formula  space group  system  theory  result  measured
HfTiO4  P-421m  -  PW91  m_h* (harmonic average over directions) 2.620 m₀  -
LiInS2  Pna21  -  PBEsol  average volume per atom 22.5 Å^3/atom  volume 22.43 Å³/atom (diffraction)
Hf2ZrS6  -  sheet  PBEsol  CBM depth below vacuum 5.26 eV  -
Ti2Fe4PbC  R-3m  -  PBEsol  D_calc 8.960 g/cm^3; mean nearest-neighbour distance 2.143 Å; a 4.138 Å; lattice parameter c 20.18 Å; mean bond length between the Pb site and its 14 nearest neighbours 2.882 Å  -